DFT results

Calculations on trigonal HfTiN₂ (hafnium titanium nitride) (P3̄m1) with AM05 yield a DOS(E_F) of 0.421 states/eV per atom and a mean magnitude of the group velocity on the Fermi surface of 4.064 10⁵ m/s.
With revTPSS, we obtain for MoNi3 (Pmmn) a calculated E_gap of 0.00 eV.
Calculations on trigonal TiSnS₄ (titanium tin sulfide) (P3̄m1) (+0.8% biaxial strain in the (0001) plane) with PBE+D3(BJ) yield a volume of 20.6 Å³/atom.
Calculations on orthorhombic HfMgO₆PbSr (Pmm2) with SevenNet-0+D3(BJ) (machine-learned potential) yield a volume of 14.8 Å³/atom.
With GGA-PBEsol, we obtain for trigonal CHfNZr (P3m1) (remark: without LO-TO splitting) a top zone-centre optical mode of 702 1/cm.
With r²SCAN, we obtain for hexagonal In₂GaAlO₆ (indium gallium aluminum oxide) (P6̄m2) a calculated E_gap of 2.19 eV.
In the lab, Al (Fm-3m) shows a volume of 16.60 Å³/atom (diffraction). With r²SCAN, we obtain for hexagonal close-packed aluminum (started as hcp) a volume of 15.9 Å³/atom.
In the lab, unstrained KMnF3 (perovskite, Pm-3m) shows a density of 3.42 g/cm³. Calculations on cubic potassium manganese fluoride (-2% biaxial strain in the (001) plane) with GGA-PBEsol yield a mass density of 3.517 g/cm³, an average nearest-neighbor distance of 2.234 Å, a shortest K–neighbor distance in the first coordination shell of 2.898 Å, a maximum first-shell bond length around potassium of 2.950 Å and a lattice strain perpendicular to the (001) planes of 1.497 %.
Calculations on cubic lead nickel tungstate (Fm3̄m) (+2% uniaxial strain along [001]) with LAK yield a highest spin moment of any atom of 1.729 μB.
Calculations on RuCr2MoN4 (Pmm2) with SevenNet-0 (machine-learned potential) yield a volume of 9.2 Å³/atom.
Calculations on AgH (P63mc) with GGA-PBEsol yield an elastic constant C33 of 132.3 GPa, an elastic constant C44 of 23.37 GPa, a ν (Hill average) of 0.384, a longitudinal sound velocity v_l (polycrystalline) of 3.905 km s⁻¹, a transverse sound velocity v_t of the polycrystalline aggregate of 1.697 km s⁻¹ and a θ_D^el of 257.8 K.
As measured, CuCl (F-43m) has a highest zone-centre phonon of 166 cm⁻¹ (4.2 K, inelastic neutron scattering). With PET-OMat-S (machine-learned potential), we obtain for wurtzite CuCl (P63mc) (remark: without LO-TO splitting) a top zone-centre optical mode of 254 1/cm.
Experimentally, ZnS (F-43m) has a shear modulus of 30.9 GPa (isotropic average of measured elastic constants), a Young's modulus of 74 GPa (polycrystal, CVD, treated at high temperature and pressure), a C11 of 104.6 GPa (single crystal, 300 K), a C12 of 65.3 GPa (zincblende, 300 K) and a C44 of 46.3 GPa (zinc blende). With LDA, we obtain for zinc-blende ZnS (F-43m) a G_H of 37.83 GPa, a VRH Young's modulus of 99.12 GPa, an elastic constant C11 of 117.7 GPa, an elastic constant C12 of 71.77 GPa and an elastic constant C44 of 52.84 GPa.
Calculations on InGaPSb (Pmm2) (+2.4% biaxial strain in the (100) plane) with SevenNet-l3i5+D3(BJ) (machine-learned potential) yield a lowest zone-centre optic mode frequency (negative when imaginary) of 71.45 1/cm.
Calculations on cubic intermetallic AgCu₂Al (Fm3̄m) with GGA-PBEsol yield a DOS within ~0.2 eV of E_F of 0.263 states/eV per atom, a mean magnitude of the group velocity on the Fermi surface of 12.54 10⁵ m/s, a G_H of 25.04 GPa, a VRH Young's modulus of 70.82 GPa, an elastic constant C11 of 139.3 GPa and an elastic constant C12 of 136.9 GPa.
With Vashishta (force field), we obtain for SiO2 (I4/mmm) (-3% uniaxial strain along [100]) a strain energy per atom of 2.122 meV/atom and an axial stress under uniaxial loading (tensile positive) of -1.020 GPa.